Formula  Space group  System  Theory  Remark  Highest Γ-point phonon frequency [cm-1]  measured
orthorhombic ZrHf2MoSi8  C222, orthorhombic  -  PET-OMAD-S (machine-learned potential)  without LO-TO splitting  385  -
hexagonal ordered Sn0.5Ge0.5  P63mc, hexagonal  +1.6% uniaxial strain along [11-20]  r2SCAN  without LO-TO splitting  234  -
tetragonal AuGaSeTe  P4/mmm, tetragonal  -  PBE  without LO-TO splitting  173  -
tetragonal BaTiO3  P4mm, tetragonal  -2% uniaxial strain along [001]  PBE  without LO-TO splitting  545  unstrained BaTiO3 (P4mm): highest zone-centre phonon 515 cm⁻¹ (single crystal, Raman)
anhydrite (CaSO4)  Cmcm  -  PBEsol  without LO-TO splitting  1102  highest zone-centre phonon 1160 cm⁻¹ (Raman)
greenockite (CdS)  -  +3% biaxial strain in the (0001) plane, other dimensions held  PBE  without LO-TO splitting  257  CdS (F-43m): highest zone-centre phonon 246 cm⁻¹ (film, 4.1 nm, 100 K, in situ resonant Raman)
MoTeSe  -  free-standing 2D crystal  Stillinger-Weber (force field)  without LO-TO splitting  378  -
zincblende AlAs  F-43m, cubic  -  GFN1-xTB (tight binding)  without LO-TO splitting  338  highest zone-centre phonon 363 cm⁻¹ (zinc blende, Raman)
monoclinic YCuSe2  P21/c, monoclinic  -  PET-OMat-S+D3(BJ) (machine-learned potential)  without LO-TO splitting  216  -
monoclinic Ni3Ag3In2  Pm, monoclinic  -  PET-OMat-S (machine-learned potential)  without LO-TO splitting  200  -
orthorhombic RuTiS4  Cmmm, orthorhombic  -  PET-OMat-S (machine-learned potential)  without LO-TO splitting  406  -
B2 NiAl  Pm-3m, cubic  -0.75% biaxial strain in the (001) plane  MACE-MPA-0 (machine-learned potential)  without LO-TO splitting  279  -
rhombohedral ordered AlP0.4As0.6  R3m, rhombohedral  -  GFN1-xTB (tight binding)  without LO-TO splitting  429  -
NaGa4  I4/mmm  -3.6% biaxial strain in the (001) plane, other dimensions held  PBE  without LO-TO splitting  262  -
hexagonal HfCrN2  P-6, hexagonal  -  SevenNet-l3i5 (machine-learned potential)  without LO-TO splitting  605  -
rhombohedral In2Ga2AlP5  R3m, rhombohedral  -  GFN1-xTB (tight binding)  without LO-TO splitting  390  -